Experiment gives unstrained Mg2GeO4 (Fd-3m) a volume of 10.01 Å³/atom (diffraction). With LDA, we obtain for γ-magnesium orthogermanate (biaxial ε_∥ = +1%, (110) plane) a cell volume per atom of 10.0 Å3/atom.
Experiment gives K (Im-3m) a volume of 75.62 Å³/atom (diffraction). Calculations on hcp potassium metal with PET-MAD-S 1.6 (machine-learned potential) yield a cell volume per atom of 76.7 Å3/atom.
With PBE, we obtain for monoclinic Ag4CuNiSn2 (Pm, no. 6) a DOS near E_F (about ±0.2 eV) of 0.393 states/eV per atom.
With PET-OMAD-S (machine-learned potential), we obtain for orthorhombic Ta3NbC3Si (Immm, no. 71) a VRH shear modulus G of 121.1 GPa, an aggregate Young's modulus Y (VRH) of 311.9 GPa, a Poisson's ratio (Hill) of 0.288, a speed of sound (longitudinal, polycrystalline) of 5.889 km s⁻¹, a transverse wave speed c_T in a polycrystalline solid of 3.213 km s⁻¹ and a θ_D^el of 461.1 K.
Experimentally, unstrained BN (hexagonal, AA' stacking, P63/mmc) has a highest zone-centre phonon of 1366 cm⁻¹ (Raman spectroscopy). Calculations on hexagonal boron nitride (+2.25% [11-20]/[1-100] shear strain) with optB88-vdW (remark: without LO-TO splitting) yield an ω_max(Γ) of 1367 cm-1.
With SevenNet-l3i5 (machine-learned potential), we obtain for monoclinic lithium magnesium germanate (C2/m, no. 12) a VRH shear modulus G of 54.44 GPa and an aggregate Young's modulus Y (VRH) of 140.2 GPa.
In experiments on unstrained Fe2PO5 (Pnma), the ordered moment is 4.22 μB (for Fe, the larger of two iron sites, at 12.1 K). With PBEsol, we obtain for β-Fe2PO5 (ε_[001] = +1.6%, uniaxial) a DOS near E_F (about ±0.4 eV) of 0.504 states/eV per atom, a maximum spin magnetic moment on a single atom of 3.546 Bohr magnetons, a strain-induced change in total energy of 1.102 meV atom⁻¹ and a uniaxial stress (tension positive) of 2.190 GPa.
With PBE, we obtain for tetragonal Sr2TiNbO6 (I4/m, no. 87) (biaxial ε_∥ = +2%, (001) plane) a DOS near E_F (about ±0.2 eV) of 0.229 states/eV per atom, a strain-induced change in total energy of 9.118 meV atom⁻¹ and a mean in-plane stress (negative in compression) of 5.815 GPa.
Calculations on rhombohedral La2TiInO6 (R-3, no. 148) with PBEsol yield a formation energy per atom of -2.92 eV atom⁻¹.
With PBEsol, we obtain for orthorhombic barium monogermanide (Cmcm, no. 63) (ε_[001] = +1%, uniaxial) a first-shell Ge bond distance (max.) of 2.635 Å and an average Poisson strain of -0.207 %.
As measured, unstrained CuInSe2 (chalcopyrite, I-42d) has a = 5.785, c = 11.56 Å (298 K) and a density of 5.77 g/cm³. With PBEsol, we obtain for chalcopyrite CuInSe2 (I-42d) (+1% biaxial strain in the (001) plane) a length of lattice vector a of 5.825 Å, a lattice constant c of 11.45 Å, a D_calc of 5.749 g cm⁻³, an average nearest-neighbor distance ⟨d_NN⟩ of 2.457 Å, a minimum first-shell distance around In of 2.624 Å and a first-shell In bond distance (max.) of 2.624 Å.
Calculations on orthorhombic Li4MoCrO8 (Amm2, no. 38) with PBEsol yield a cell volume per atom of 11.2 Å3/atom.
With PBE, we obtain for hexagonal HfRuN2 (P-6m2, no. 187) a D_calc of 11.53 g cm⁻³, an average nearest-neighbor distance ⟨d_NN⟩ of 2.228 Å, a length of lattice vector a of 3.130 Å, a lattice constant c of 5.221 Å and a mean bond length between the Ru site and its 6 nearest neighbours of 2.227 Å.
With PBE, we obtain for a sheet of ZnAu2SiS4 a CBM depth below vacuum of 3.59 eV.
Calculations on In8SeSTe6 (Cmm2) with PBE yield a cell volume per atom of 32.6 Å3/atom.
With WC, we obtain for cubic LiMg2Pd (Fm-3m, no. 225) a DOS near E_F (about ±0.2 eV) of 0.400 states/eV per atom and an average Fermi velocity of 8.320 10⁵ m/s.